Simulation summary

## trigonal Se [P3221], +0.8% biaxial strain in the (0001) plane
PBE+D3(BJ) results
remark: without LO-TO splitting
highest-frequency Γ mode without LO–TO splitting: 204 cm^-1
lab value: unstrained Se (trigonal, P3121): highest zone-centre phonon 233 cm⁻¹ (vibrational spectroscopy)

## hexagonal ZnTe [P63mc]
GGA-PBE results
remark: without LO-TO splitting
highest-frequency Γ mode without LO–TO splitting: 171 cm^-1
lab value: ZnTe (zinc blende, F-43m): highest zone-centre phonon 177 cm⁻¹ (single crystal, 300 K, off-resonance Raman)

## rhombohedral AlIn3O6 [R3]
MACE-MPA-0 (machine-learned potential) results
remark: without LO-TO splitting
highest-frequency Γ mode without LO–TO splitting: 607 cm^-1

## monoclinic BiLiO3 [P21/c]
GGA-PBEsol results
remark: without LO-TO splitting
highest-frequency Γ mode without LO–TO splitting: 675 cm^-1